Calculations on Mo₈Sn in No. 139 with PET-OMat-S (machine-learned potential) yield an E_f of 0.3 eV/atom.

Calculations on antimony telluride (Sb₂Te₃) in No. 11 with rev-vdW-DF2 yield an E_f of 0.0 eV/atom. In the lab, Sb2Te3 (R-3m) shows a formation enthalpy of -59.05 kJ/mol (powder, 298 K, EMF with glycerol electrolyte).

With GGA-PBEsol, we obtain for LaZnGa2Al4 in P4/mmm an E_f of -0.3 eV/atom.

With GGA-PBEsol, we obtain for Rb₂MnI₄ in No. 139 (remark: not the ground state) an E_f of -1.2 eV/atom.

With optB88-vdW, we obtain for sodium hydrogen selenide (NaHSe) in No. 12 an E_f of -0.6 eV/atom. Measurements on NaHSe (phase not stated) find a formation enthalpy of -27.8 kcal/mol (298 K).

Calculations on BaIn₆Si₂ in No. 123 with LDA yield an E_f of -0.1 eV/atom.

Calculations on Pb₄CdS₄Te in No. 87 with SevenNet-l3i5 (machine-learned potential) yield an E_f of -0.5 eV/atom.

Calculations on YGe₃ in No. 63 with GGA-PBEsol yield an E_f of -0.5 eV/atom.

With BLYP, we obtain for La₂Pt in No. 62 (remark: doubtful: it includes the strain energy of another functional's geometry) an E_f of -0.9 eV/atom.

With GGA-PBEsol, we obtain for ZnMg₅Se₄Te₂ in No. 156 an E_f of -1.0 eV/atom.

With GGA-PBEsol, we obtain for NbCo2B4 in Immm an E_f of -0.6 eV/atom.

Calculations on Nb₂CSe₂ in No. 164 with HSE06+D3(BJ) yield an E_f of -0.9 eV/atom.